Formula	Symmetry	Case	experimental value	Functional	Remark	Result
Zr2V	P-6m2, #187	-	-	DFT-PBEsol	doubtful	mean Fermi velocity 2.526 10⁵ m/s
Ir3Pb	Pm-3m	-	-	DFT-PBEsol	-	volume 15.9 Å³ per atom
Ge3N4	I-43d, #220	-	-	r2SCAN+D3(BJ)	doubtful: it includes the strain energy of another functional's geometry	energy relative to the P63/m structure 47.31 meV/atom
rock-salt TaC	Fm-3m, #225	biaxially strained by +2.25% in the (110) plane, cell otherwise fixed	-	DFT-PBEsol	-	mean distance to the nearest neighbour 2.245 Å; shortest distance from Ta to its first shell of neighbours 2.245 Å; longest distance from Ta to its first shell of neighbours 2.270 Å
Rb2TaVO6	C2/m, #12	-	-	PBE+U	-	net moment 0.00 μB per atom
MgHfO3	R3m, #160	-	-	DFT-PBE	-	volume 14.1 Å³ per atom
Co3Cu	P4/mmm, #123	-	-	DFT-PBEsol	-	lattice constant a 2.455 Å; lattice constant c 7.049 Å; density 9.396 g/cm³; mean distance to the nearest neighbour 2.436 Å
WHfS4	P3m1, #156	fixed WHfSe4 cell	-	rev-vdW-DF2	-	mean distance to the nearest neighbour 2.507 Å; mean distance from the S site to its 3 nearest neighbours 2.507 Å
HfNb2VO8	Cmmm	+1.6% uniaxial strain along [001]	-	DFT-PBE	-	net moment 0.24 μB per atom
wurtzite InP	-	-	InP (P63mc): band gap = 1.42 eV (nanostructure, 300 K, photoluminescence)	HSE03	-	theoretical band gap 1.40 eV
WNiAl3	I4mm, #107	external pressure of 7.5 GPa	-	rev-vdW-DF2	-	density of states within about 0.2 eV of the Fermi level 0.613 states/eV per atom
GaBNSb	R3m, #160	external pressure of 6 GPa	-	DFT-PBE	-	density of states within about 0.2 eV of the Fermi level 0.116 states/eV per atom
HfWTi2Si4	Pm, #6	under uniaxial strain of -1% in the [010] direction	-	PET-OMAD-S (machine-learned potential)	-	volume 14.8 Å³ per atom
La2ScAlO6	I4/m	+3% biaxial strain in the (001) plane	-	rSCAN	-	theoretical smallest direct gap 4.218 eV
InSc2F9	Cmmm, #65	-	-	PET-MAD-S 1.6 (machine-learned potential)	-	energy of formation -3.79 eV per atom
PbGeHf2O6	P4/mmm	-	-	DFT-PBE	doubtful	hole mass (harmonic mean over directions) 1.769 m_e
LiInAsCl	P-6m2, #187	-	-	PET-MAD-S 1.6 (machine-learned potential)	-	energy of formation -0.53 eV per atom
SrTi2PbO6	P4/mmm, #123	external pressure of 2 GPa	-	PET-MAD-S 1.6 (machine-learned potential)	-	volume 11.9 Å³ per atom
Ge2TiSbTe5	P3m1, #156	under uniaxial strain of -1% in the [11-20] direction	-	rev-vdW-DF2	-	mean transverse strain 0.314 %
Ba2BiTaO6	Pmm2, #25	fixed Pb2BiTaO6 cell	Ba2BiTaO6 (R-3): band gap = 3.2 eV (film, 40 nm, optical absorption)	r2SCANh	-	theoretical smallest direct gap 3.162 eV
CaBe3Co	Cmcm, #63	-	-	DFT-PBE	-	energy of formation 0.21 eV per atom
wurtzite CuCl	P63mc	-	CuCl (F-43m): band gap = 3.4 eV (direct)	DFT-PBE	-	theoretical smallest direct gap 0.561 eV
Ag2InSn	Cmmm, #65	-	-	DFT-r2SCAN	-	energy of formation 0.09 eV per atom
Pb2BiNbO6	Amm2, #38	-	-	DFT-r2SCAN	-	energy of formation -1.78 eV per atom
NiCr2Se4	Fd-3m, #227	-	-	PET-OMat-S (machine-learned potential)	without LO-TO splitting	top optical phonon 264 cm⁻¹
ordered Ga0.75Al0.25As	P3m1, #156	-	-	DFT-PBE	-	bulk modulus 62 GPa
GaBBi2	P-4m2, #115	external pressure of 4 GPa	-	PET-OMat-S (machine-learned potential)	-	volume 25.4 Å³ per atom
4H-Ge	-	(0001) plane strained biaxially by +1%	-	B3LYP	doubtful: the step to a band edge, which was taken from another method's bands, may not hold here	theoretical band gap 0.19 eV
CrP	P63/mmc, #194	fixed CrAs cell	-	DFT-PBEsol	-	mean distance to the nearest neighbour 2.485 Å; mean distance from the P site to its 6 nearest neighbours 2.485 Å
YPd2Si2	I4/mmm, #139	fixed YNi2Si2 cell	-	DFT-PBEsol	-	bulk modulus 255 GPa
β-FeB	Pnma, #62	(001) plane strained biaxially by +2.4%	unstrained FeB (Pnma): volume = 8.23 Å³/atom (300 K, diffraction)	SevenNet-l3i5 (machine-learned potential)	-	volume 8.2 Å³ per atom
InGa2P3	P3m1, #156	(0001) plane strained biaxially by +1.5%	-	HSE06@PBE	-	theoretical band gap 1.69 eV